crystal & space group & case & functional & result & measured \\
\hline
InGa$_5$BN$_7$ & R3m, rhombohedral & - & HSE12s & theoretical E$_g$ (direct) 2.081 eV; harmonic average of the effective mass of holes over crystal directions 0.672 mₑ & - \\
NaBiHf$_2$O$_6$ & R3, rhombohedral & +2% uniaxial strain along [11-20] & DFT (r2SCAN) & theoretical E$_g$ (direct) 3.761 eV & - \\
AuCuAl2O4 & P-6m2 & on the lattice of AuCuGa2O4 & hybrid DFT (HSE06) & theoretical E$_g$ (direct) 3.198 eV & - \\
TiGeO4 & I-4m2 & +2% biaxial strain in the (001) plane & hybrid DFT (HSE06) & theoretical E$_g$ (direct) 4.225 eV & - \\
zincblende MgTe & - & +1.2% uniaxial strain along [110] & hybrid DFT (HSE06) & theoretical E$_g$ (direct) 3.215 eV & unstrained MgTe (F-43m): band gap = 3.5 eV (quoted in the Experimental column of Table 1) \\
SrCu2Te2 & I4/mmm & +2.4% uniaxial strain along [100], other dimensions held & DFT-PBEsol & theoretical E$_g$ (direct) 0.274 eV & - \\
monoclinic Ca₆SeSTe₄ & C2/m & on the lattice of Sr6SeSTe4 & DFT (r2SCAN) & theoretical E$_g$ (direct) 2.364 eV & - \\
RbPbIrH$_6$ & P3m1, trigonal & on the lattice of KPbIrH6 & DFT-PBEsol & theoretical E$_g$ (direct) 2.237 eV & - \\
chalcopyrite CuAlS$_2$ & - & +3% biaxial strain in the (110) plane & HISS & theoretical E$_g$ (direct) 3.672 eV; energy relative to the unstrained structure 16.19 meV atom⁻¹; mean in-plane normal stress in the tension-positive convention 4.543 GPa & CuAlS2 (I-42d): band gap = 3.55 eV (as the free exciton's energy, at 10 or 77 K, by photoluminescence, on a single crystal) \\
NbRhGe & F-43m, cubic & - & hybrid DFT (HSE06) & theoretical E$_g$ (direct) 1.732 eV & - \\
AuCuIn2O4 & P-6m2 & - & SCAN0 & theoretical E$_g$ (direct) 3.617 eV & - \\
CuPbAsO$_4$ & P-1, triclinic & -0.75% biaxial strain in the (001) plane & DFT (LDA) & theoretical E$_g$ (direct) 2.064 eV & - \\